Q: What does DFT-PBE give for the (0 1 0) ordered Hf0.75Zr0.25O2 surface (space group Immm) (10.3 Å film)?
A: The ionization potential is 6.95 eV.

Q: What does DFT-PBE give for a sheet of ordered W0.5Mo0.5S2 (space group Cm) (1 layer)?
A: The ionization potential is 5.83 eV.

Task: estimate the PBE+D3(BJ) result for a sheet of gallium monosulfide (GaS) (space group R-3m) (2 layers).
Answer: ionization potential 5.91 eV
Measurements on GaS (P63/mmc) find an ionisation energy of 6.5 eV (ultraviolet photoemission in ultrahigh vacuum).

Q: What does WC give for the (1 0 0) rutile titanium(IV) oxide surface (space group P42/mnm) (4.6 Å film)?
A: The ionization potential is 7.99 eV.
When TiO2 (P42/mnm) is measured, the ionisation energy is 7.36 eV (single crystal, (001) face, photoelectron spectroscopy).